Simulation summary

| Crystal | Space group | System | lab value | Functional | Remark | Top optical phonon [cm-1] |
|---|---|---|---|---|---|---|
| Mg$_4$AgAl | #97 | - | - | HSE06 | without LO-TO splitting | 318 |
| Zr$_2$CdN | #63 | - | - | r²SCAN | without LO-TO splitting | 519 |
| InGa$_5$P$_6$ | #115 | - | - | PBEsol | without LO-TO splitting | 377 |
| In$_3$Ga$_2$P$_2$Sb$_3$ | #160 | -1% uniaxial strain along [0001] | - | PBEsol | without LO-TO splitting | 314 |
| HfMoNb$_2$Ge$_2$ | #107 | - | - | r²SCAN | without LO-TO splitting | 308 |
| ScAgS$_2$ | #156 | - | - | PET-MAD-S 1.6 (machine-learned potential) | without LO-TO splitting | 346 |
| LaSc$_3$S$_4$ | #221 | -0.75% biaxial strain in the (001) plane | - | MACE-MPA-0 (machine-learned potential) | without LO-TO splitting | 356 |
| SnSb$_2$Te$_4$ | #166 | -1.5% uniaxial strain along [1-100], other dimensions held | unstrained SnSb2Te4 (R-3m): highest zone-centre phonon 160.9 cm⁻¹ (Raman scattering) | r2SCAN+rVV10 | without LO-TO splitting | 171 |
| Mo$_2$P$_3$ | #187 | +1.5% biaxial strain in the (0001) plane | - | r²SCAN | without LO-TO splitting | 558 |
| Cd₃AsClI₂ | Pm | - | - | HSE06 | without LO-TO splitting | 237 |
| SrNiGe | #129 | - | - | MACE-MPA-0 (machine-learned potential) | without LO-TO splitting | 195 |
| Zr3S5Se | R3 | - | - | r2SCAN+D3(BJ) | without LO-TO splitting | 324 |
| In$_3$GaSe$_2$S$_2$ | #160 | +2% biaxial strain in the (0001) plane | - | PET-OMat-S+D3(BJ) (machine-learned potential) | without LO-TO splitting | 272 |
| InCrO$_2$ | #166 | - | - | HSE06 | without LO-TO splitting | 633 |
| In$_2$AlBSb$_4$ | #38 | - | - | PBEsol | without LO-TO splitting | 475 |
| Ag$_3$Bi | #59 | - | - | HSE06 | without LO-TO splitting | 125 |